| formula | symmetry | case | functional | volume [Å³/atom] | lab value |
|---|---|---|---|---|---|
| Zn2PtO4 | Cmmm | - | r²SCAN | 11.4 | - |
| Cd2Zn3S2Te3 | R3m | at 1 GPa | N12 | 26.3 | - |
| ordered Sn0.5Ge1.5C3 | I-4m2 | - | r²SCAN+rVV10+SOC | 11.4 | - |
| VNi5 | C2/m | +1.5% uniaxial strain along [001] | r²SCAN+rVV10 | 10.7 | - |
| HfZr5N6 | P-6m2 | - | PET-MAD-S 1.6 (machine-learned potential) | 11.9 | - |
| ordered Cs0.75Rb0.25Br | Cmmm | - | r²SCAN | 47.1 | - |
| ZrNi4Au | F-43m | - | r²SCAN+rVV10 | 12.8 | - |
| AgCuZnGeTe4 | I-4 | -0.75% biaxial strain in the (001) plane | HSE06 | 28.9 | - |
| wurtzite ZnTe | P63mc | -0.75% biaxial strain in the (10-10) plane | r²SCAN | 28.3 | unstrained ZnTe (P63mc): volume 27.59 Å³/atom (diffraction) |
| Cs2TlCl3 | Immm | +0.75% biaxial strain in the (001) plane | r²SCAN | 39.8 | - |
| GeSi3 | Cc | - | PET-OMat-S (machine-learned potential) | 19.2 | - |
| CaNiC2 | Amm2 | - | HSE03 | 12.5 | - |